{"compound": "CsPbBr3", "space_group": "R-3c", "system": "-3% biaxial strain in the (0001) plane", "method": "ωB97X", "theoretical band gap [eV]": 6.53}
{"compound": "Cu1 Fe1 N1", "space_group": "P4/nmm", "method": "DFT (LDA)", "theoretical band gap [eV]": 0.00}
{"compound": "Al2 O5 Si1", "space_group": "Cmcm", "system": "using the Al2TiO5 cell parameters", "method": "DSH", "theoretical band gap [eV]": 8.29, "observed": "unstrained Al2 O5 Si1 (Pnma): band gap = 9.1 eV (single crystal, XPS valence edge plus core-level electron energy loss onset)"}
{"compound": "F6 Hg1 In2 Mn1", "space_group": "Fm-3m", "method": "DSH", "theoretical band gap [eV]": 0.85}
{"compound": "As1 Mg2 N3", "space_group": "Cmc2_1", "method": "GW (G₀W₀@r2SCAN)", "theoretical band gap [eV]": 4.58}
{"compound": "O3 W1", "space_group": "P4/nmm", "method": "HSEsol", "theoretical band gap [eV]": 1.71, "observed": "O3 W1 (P21/c): band gap = 2.7 eV"}
{"compound": "K2RbYI6", "space_group": "R3", "method": "DD-RSH-CAM", "theoretical band gap [eV]": 6.34}
{"compound": "BC8 Si", "system": "+3% uniaxial strain parallel to [001]", "method": "LDA (VWN)", "theoretical band gap [eV]": 0.00, "observed": "unstrained Si (Ia-3): band gap = 0.03 eV (far-infrared transmission)"}
{"compound": "Re1 S1 Te1", "space_group": "F-43m", "method": "DFT-PBEsol", "remark": "doubtful: the gap is so narrow that the bands may be crossed or inverted", "theoretical band gap [eV]": 0.09}
{"compound": "Nb3 Sc1 Zr2", "space_group": "P-62m", "system": "using the ScHf3Zr2 cell parameters", "method": "r2SCAN+SOC", "theoretical band gap [eV]": 0.00}
{"compound": "In2 S2 Se2 Zn1", "space_group": "P1", "method": "r2SCAN0", "theoretical band gap [eV]": 3.09}
{"compound": "Mg6Ag2Pd", "space_group": "P-3m1", "system": "on the lattice of Mg6Rh2Pd", "method": "DFT (LDA)", "theoretical band gap [eV]": 0.00}
{"compound": "Al2 Ga1 Sb3", "space_group": "Imm2", "method": "DFT (LDA)", "theoretical band gap [eV]": 0.74}
{"compound": "Ge1 Mn1 Zn1", "space_group": "P4/nmm", "method": "HISS", "remark": "not the ground state", "theoretical band gap [eV]": 0.00}
{"compound": "BaYCuSe3", "space_group": "Cmcm", "system": "-3% biaxial strain in the (001) plane, other dimensions held", "method": "r2SCAN+D3(BJ)-ATM+SOC", "theoretical band gap [eV]": 1.05}
{"compound": "F4 Rb2 V1", "space_group": "I4/mmm", "system": "(001) plane strained biaxially by +1%", "method": "LC-ωPBE", "theoretical band gap [eV]": 8.95}
{"compound": "Al1 Ga3 N2 P2", "space_group": "Cm", "system": "-0.75% uniaxial strain parallel to [010]", "method": "B1WC", "theoretical band gap [eV]": 0.89}
{"compound": "Cd1 Hg1 Mg2 S2 Se2", "space_group": "Pmm2", "system": "(010) plane strained biaxially by +3%", "method": "hybrid DFT (HSE06)", "theoretical band gap [eV]": 1.98}
{"compound": "Cl4 K2 Zn1", "space_group": "I4/mmm", "method": "BEEF-vdW", "theoretical band gap [eV]": 3.16}
{"compound": "Al2 In3 P2 Sb3", "space_group": "R3m", "method": "optB88-vdW", "theoretical band gap [eV]": 0.00}
{"compound": "MgZnSi2P4", "space_group": "I-4", "method": "HISS", "theoretical band gap [eV]": 2.32}
{"compound": "Ba1 Br1 Cl1 H1", "space_group": "Pm", "system": "pressure: 4 GPa", "method": "HISS+SOC", "theoretical band gap [eV]": 6.91}
{"compound": "layered hexagonal MgMoN2", "method": "RS-DDH", "theoretical band gap [eV]": 1.20}
{"compound": "β-InSe", "space_group": "P6_3/mmc", "system": "-0.5% uniaxial strain parallel to [11-20]", "method": "r2SCAN+D3(BJ)", "theoretical band gap [eV]": 0.91, "observed": "InSe (P63/mmc): band gap = 1.34 eV (as the energy of the lowest free exciton, at 17 K, by optical absorption, on a single crystal)"}
{"compound": "Ag1 As1 Sr1", "space_group": "P6_3/mmc", "method": "hybrid DFT (HSE06)", "theoretical band gap [eV]": 0.37}
{"compound": "ordered Cs0.75Rb0.25Te", "space_group": "Pm", "method": "DFT-PBEsol", "theoretical band gap [eV]": 1.00}
{"compound": "C2 O2 Rb1", "space_group": "C2/m", "method": "hybrid DFT (HSE06)", "theoretical band gap [eV]": 4.24}
{"compound": "C1 Ru1 Zr1", "space_group": "P-62m", "method": "DFT (LDA)", "theoretical band gap [eV]": 0.00}
{"compound": "Br3 Cl1 Cs1 O1 V1", "space_group": "P1", "method": "DD-PBE0+SOC", "theoretical band gap [eV]": 2.88}
{"compound": "δ-GaSe", "system": "+2% axial strain along [11-20] at fixed cross-section", "method": "r2SCAN+D3(BJ)", "theoretical band gap [eV]": 1.26, "observed": "GaSe (P63mc): band gap = 3.5 eV (film, 1 layer, 77 K, scanning tunnelling spectroscopy)"}
{"compound": "PdCu4", "space_group": "I4/m", "method": "HSE12s", "theoretical band gap [eV]": 0.00}
{"compound": "CuAuCdGeS3Te", "space_group": "P1", "system": "at 4 GPa", "method": "hybrid DFT (HSE06)", "remark": "doubtful: two programs disagree under PBEsol", "theoretical band gap [eV]": 1.16}